Simulation summary

Within r2SCAN, Sc4P3Te (P63/mmc) is found to have a volume of 20.3 A^3/atom. SnTa2O6 (tin tantalum oxide) (Pnma) was studied in r2SCAN, where its volume equals 13.8 A^3/atom. Measurements on SnTa2O6 (Cc) find a volume of 12.85 Å³/atom (diffraction). Within r2SCAN+rVV10, MgHgO2 (magnesium mercury oxide) (R-3m) is found to have a volume of 11.7 A^3/atom. Na3AsS4 (I-43m) (no spin) was studied in r2SCAN+rVV10, where its volume equals 21.3 A^3/atom.